formula  symmetry  case  functional  remark  average volume per atom [Å^3/atom]  measured
tetragonal AgInSn2  No. 123  -  HSEsol  -  23.7  -
monoclinic LiO8  No. 8  -  GGA-PBEsol  -  10.5  -
LiLuSeTe  P3m1  -  GGA-PBEsol  -  26.5  -
γ′-Pt3Al  -  -  WC  -  14.7  -
monoclinic Rb2CdThSe4  No. 10  -  r²SCAN  -  31.6  -
FeGa2Te4  P-42m  -  GGA-PBEsol  not the ground state  29.1  -
orthorhombic NaBiHf2O6  No. 44  ε_[001] = -1%, uniaxial  r²SCAN  -  13.1  -
trigonal BAl3N2P2  No. 156  -  HISS  -  13.9  -
triclinic SeS3  No. 1  -  LDA  -  22.9  -
triclinic indium monoselenide  No. 2  -  LDA  -  24.7  -
tetragonal SrHfN2  No. 129  -  HSE  -  16.7  -
rhombohedral calcium zirconate  No. 167  -  HSE  -  13.1  CaZrO3 (Pm-3m): volume = 12.99 Å³/atom (diffraction)
orthorhombic W2CuAl  No. 47  -  r²SCAN  -  14.6  -
monoclinic Cd2Hg2ZnSe5  No. 8  (001) plane strained biaxially by -1.5%  PET-OMAD-S (machine-learned potential)  -  26.8  -
D022 vanadium trialuminide  -  (110) plane strained biaxially by -0.5%  MACE-MPA-0 (machine-learned potential)  -  14.1  -
tetragonal Ta5Cr  No. 123  -  MS-PBEl  -  16.7  -
Hf3Sn  Pm-3m  -  r²SCAN-L  -  21.6  -
rhombohedral Pb2SnBr6  No. 166  P = 3 GPa  r²SCAN+rVV10  -  30.8  -
layered antiperovskite Li7O2Br3  -  -  MACE-MPA-0 (machine-learned potential)  -  14.5  volume = 14.66 Å³/atom (diffraction)
monoclinic Sr2CdO2Br2  No. 12  -  r²SCAN  -  23.2  -
orthorhombic TiNbGaAl  No. 47  -  r²SCAN  -  16.0  -
trigonal RbCdSbBr6  No. 149  -  PET-OMat-S+D3(BJ) (machine-learned potential)  -  36.8  -
orthorhombic Cs2K3NaH4Br2  No. 38  -  GGA-PBEsol  -  31.4  -
monoclinic Hg4TeSe3  No. 6  -  HSE06+D3(BJ)  -  27.6  -
tetragonal TaAu  No. 129  (2+2) SL  rMS-RPBEl  -  17.3  -
rhombohedral Sn3SbO4F3  No. 146  -  SevenNet-0 (machine-learned potential)  -  19.3  -
tetragonal LaAu2Si2  No. 139  -  PET-OMat-S (machine-learned potential)  -  20.4  volume = 19.15 Å³/atom (diffraction)
orthorhombic Cd2OS  No. 62  -  SevenNet-l3i5 (machine-learned potential)  -  20.0  -
TiNbMnRu  Cmm2  -  HSE  -  14.2  -
tetragonal YNiLiSi2  No. 119  -  mBEEF  -  15.4  -
trigonal HgMg3SeTe3  No. 156  -  GGA-PBEsol  -  31.8  -
tetragonal magnesium acetylide  No. 136  -  GGA-PBEsol  -  12.6  -